Compound, Space group, System, Functional, Remark, Result, experimental value
CaFe2O4-type BaLa₂O₄, -, -, r2SCAN meta-GGA, -, formation energy per atom -3.4 eV/atom, -
AuGeSc, P6₃mc, "wavelength: 633, thickness: 10", DFT (PBEsol), -, lowest of the three principal plasma energies 1.22 eV; ratio of the two largest principal plasma energies (smaller/larger) 1; R at 633 nm 54 %; plasmonic quality factor −ε1/ε2 at 633 nm 0.00; L* colour parameter 80; CIELAB red–green component -2, -
CdLi₄P₂, R3m, -, HSE06 hybrid DFT, -, computed energy band gap 1.8 eV, -
NScSe₅Ta₂, P1̄, -, r²SCAN+rVV10, -, magnetic moment per atom 0.0 Bohr magnetons per atom, -
NdRuSi₃, I4mm, -, r2SCAN meta-GGA, 4f moments left out, magnetic moment per atom 0.0 Bohr magnetons per atom, -
B₂CTh, Pmma, -, r2SCAN meta-GGA, -, formation energy per atom -0.6 eV/atom, -
Cd₂Pt₄Si, P4/mmm, -, r2SCAN meta-GGA, -, atomic volume 16 Å³ per atom, -
GaITe, Pnnm, -, r²SCAN+rVV10, -, largest principal effective mass of holes 38.79 m₀; separation ΔE between the top valence band and the next lower band at the hole band edge 0.01 eV; minimum energy separation to the next conduction band for states near the CBM 0.00 eV; minimum energy spacing between the highest and second-highest valence bands near the band edge 0.00 eV; hole effective mass averaged in the layer plane 0.60 m₀, -
NbS₆Zr, Pm, "wavelength: 633, thickness: 10", "r²SCAN, for the best-conducting or the mean polarisation", -, first plasmon energy Ep (best-conducting or mean polarisation) 1.08 eV, -
AgLi₃S₂, Ibam, "gap: HSE06, wavelength: 589, thickness: 500", "an independent-particle absorption spectrum (r²SCAN+rVV10, shifted to HSE06's gap)", -, Abbe number 16.2, -
LiO₇Sb₃, Pc, -, r²SCAN+rVV10, -, magnetic moment per atom 0.0 Bohr magnetons per atom, -
LaF₃ (lanthanum fluoride), P3̄c1, -, r2SCAN meta-GGA, -, atomic volume 14 Å³ per atom, volume 13.74 Å³/atom (diffraction)
W5Si3, I4/mcm, -, r2SCAN meta-GGA, -, atomic volume 14 Å³ per atom, -
ordered Sc₀.₇₅Ga₀.₂₅N, Pm3̄m, -, r²SCAN+rVV10, -, formation energy per atom -1.7 eV/atom, -
KCl3, Pnma, -, HSE06 hybrid DFT, -, computed direct band gap 4.27 eV; D_calc 2.06 g/cm3, -
TlGaCr2O8, C2/m, -, r2SCAN meta-GGA, -, atomic volume 15 Å³ per atom, -
Cd₃CsKO₄, Cm, -, r2SCAN meta-GGA, -, largest squared coupling factor for thickness-extensional (TE) vibration of a plate 1.9 %; highest effective piezoelectric coefficient d33 along any direction 9.9 pC/N; maximum longitudinal piezoelectric constant e33 0.38 C/m²; maximum piezoelectric voltage constant g33 over all directions 93.5 mV m/N; hydrostatic charge constant (dh) 3.8 pC/N; maximum shear-mode piezoelectric charge constant among all cuts 24.0 pC/N, -
Ru2TiGe, Fm-3m, "wavelength: 633, thickness: 10", DFT (PBE), -, R at 633 nm 57 %; plasmonic quality factor −ε1/ε2 at 633 nm 0.00; L* colour parameter 81; CIELAB red–green component 0.00; b* -1; C* 1, -
Pb₃Th, Pm3̄m, -, DFT (PBEsol), -, ωln 7.0 meV; clean-limit London penetration depth 39 nm; clean-limit coherence length 259 nm; spread of SC gap Δ(k) over the FS 22 %, -
HNa₂Sb, Cmcm, -, r2SCAN meta-GGA, -, computed energy band gap 1.3 eV, -
InMg₂Pd₂, P4/mbm, -, "PBEsol, quasi-harmonic to first order", -, "αL (directional mean, 300 K, PBEsol) 16.8 ×10⁻⁶ K⁻¹; average linear thermal expansion coefficient from 300 to 1000 K calculated with PBEsol 17.4 ×10⁻⁶ K⁻¹; thermodynamic Gruneisen parameter γth from PBEsol at T = 300 K 1.77", -
AgS₂Sc, R3̄m, -, r2SCAN meta-GGA, -, computed energy band gap 1.7 eV, -
Br₆CuRb₂Sc, Fm3̄m, -, r2SCAN meta-GGA, -, atomic volume 30 Å³ per atom, -
BaNa₂OS₄U, Immm, -, r2SCAN meta-GGA, -, D_calc 4.36 g/cm3; cohesive energy Ec 4.66 eV/atom, -